GFN1-xTB (tight binding) gives Ge5Si2C3 (R3m, no. 160) a volume of 16.4 Å³/atom. DFT-PBE predicts that tetratantalum hafnium pentacarbide (Immm, no. 71) has an electronic DOS in a window of about ±0.2 eV centered on the Fermi energy of 0.270 states/eV per atom. DFT-PBEsol gives HfZrTiGeO8 (I-4) a volume of 10.5 Å³/atom. WC gives Fe2PtNi (Pmmm) (-1.6% biaxial strain in the (010) plane) an electronic DOS in a window of about ±0.2 eV centered on the Fermi energy of 0.644 states/eV per atom, a Fermi-surface average of v_F of 3.966 10⁵ m/s, a spin polarization near E_F of -28.96 % and a maximum local spin moment of 2.620 μ_B. DFT-PBE predicts that copper iron selenide (P3m1, no. 156) (biaxial ε_∥ = +0.75%, (0001) plane) has an out-of-plane strain ε_⊥ for the (0001) orientation of -0.585 %. PET-OMat-S (machine-learned potential) gives tungsten niobium silicide (W3NbSi8) (C2/m, no. 12) a lowest optical-branch frequency at the BZ center (negative for an imaginary mode) of 140.8 cm⁻¹. r2SCAN+D3(BJ) gives lithium formate monohydrate (LiCH3O3) (under an applied pressure of 4 GPa) a volume of 8.0 Å³/atom. DFT-r2SCAN gives HfSi4C5 (P3m1, no. 156) an E_f of -0.23 eV atom⁻¹. DFT-PBE gives a sheet of InS (on the lattice of InSe) (remark: doubtful) an effective mass of electrons of 0.46 m_e. DFT-PBE predicts that a two-dimensional crystal of iridium molybdenum oxide (IrMoO4) has an electron work function of 6.47 eV. SevenNet-0 (machine-learned potential) predicts that inverse spinel iron(II,III) oxide (biaxial ε_∥ = -1.2%, (001) plane) (remark: not the ground state) has a volume of 11.1 Å³/atom. In experiments on unstrained Fe3O4 (Fd-3m), the volume is 10.53 Å³/atom (10 K, diffraction). DFT-PBEsol predicts that Cu10Hg2Sb4S13 (I-42m, no. 121) (biaxial ε_∥ = -2%, (001) plane) has a volume of 19.2 Å³/atom. DFT-PBEsol predicts that Au6SnGe (Pmm2) (-2.4% biaxial strain in the (001) plane) has a distance from Sn to its farthest first-shell neighbor of 3.007 angstrom and an out-of-plane strain ε_⊥ for the (001) orientation of 3.754 %. DFT-PBEsol gives a two-dimensional crystal of platinum dioxide (-1.6% in-plane biaxial strain) (remark: without LO-TO splitting) a highest optical phonon frequency at Γ of 595 cm⁻¹. DFT-PBEsol predicts that HfMoN2 (P-3m1) has an electronic DOS in a window of about ±0.2 eV centered on the Fermi energy of 0.266 states/eV per atom and a Fermi-surface average of v_F of 3.884 10⁵ m/s. DFT-PBE predicts that GeSi4C4Sn (R3m, no. 160) (biaxial ε_∥ = -0.8%, (0001) plane) (remark: doubtful) has a ΔE vs. the undeformed cell of 1.946 meV/atom. DFT-PBE predicts that ScRe6Sn6 intermetallic (P6/mmm, no. 191) has an E_f of 0.29 eV atom⁻¹. GFN1-xTB (tight binding) predicts that Si2GeSn (P3m1) (-2% biaxial strain in the (0001) plane) has a volume of 24.4 Å³/atom. PET-MAD-S 1.6 (machine-learned potential) gives antifluorite lithium oxide (biaxial ε_∥ = +1.2%, (110) plane) a volume of 8.1 Å³/atom. In the lab, unstrained Li2O (Fm-3m) shows a volume of 8.22 Å³/atom (diffraction). DFT-PBEsol gives K2TaNbO6 (P4/mmm) (at 2 GPa) a volume of 12.6 Å³/atom. vdW-DF gives cubic SrTiO3 (Pm-3m) (-1% uniaxial strain along [001]) a volume of 12.5 Å³/atom. Experimentally, unstrained SrTiO3 (Pm-3m) has a volume of 11.85 Å³/atom (diffraction). DFT (LDA) gives a sheet of HfSSe an ionization energy of 5.82 eV. DFT-PBEsol gives LiAuCuAl intermetallic (F-43m, no. 216) (in the LiAuAgAl lattice) a computed VBM–CBM gap of 0.00 eV. DFT (LDA) gives RuCuGa4 (Pmmm) (+1.5% biaxial strain in the (001) plane) a distance from Cu to its farthest first-shell neighbor of 2.557 angstrom and an out-of-plane strain ε_⊥ for the (001) orientation of -1.087 %. DFT-r2SCAN gives tantalum niobium carbide (Ta4NbC5) (R-3m, no. 166) an electronic DOS in a window of about ±0.2 eV centered on the Fermi energy of 0.334 states/eV per atom. DFT-r2SCAN predicts that CsSnI2Br perovskite (P4/mmm, no. 123) has a volume of 45.7 Å³/atom. CHGNet 0.3.0 (machine-learned potential) predicts that Pt4GeSi3 (Pm, no. 6) ([010] axis strained by +1.6%, remaining dimensions unchanged) (remark: doubtful: it relaxed to a cell whose proportions differ from the given one's by over 8%) has a ΔE vs. the undeformed cell of 1.588 meV/atom and a uniaxial stress (+ tensile, − compressive) of 2.291 GPa. PET-OMat-S (machine-learned potential) gives SnGe2O6 (C2) a volume of 15.6 Å³/atom. DFT-PBE gives Mg3SSe2 (I-4m2, no. 119) a volume of 25.5 Å³/atom. MACE-MPA-0 (machine-learned potential) gives magnesium cobalt iron carbide (Mg2Co3Fe3C2) (P-4m2, no. 115) a bulk modulus of 166 GPa. rSCAN predicts that CsRbPdBr5Cl (Imm2, no. 44) (remark: doubtful) has an effective mass of electrons of 0.59 m_e. MACE-MPA-0+D3(BJ) (machine-learned potential) predicts that copper silver chloride (CuAgCl2) (P4/mmm, no. 123) has a volume of 18.9 Å³/atom.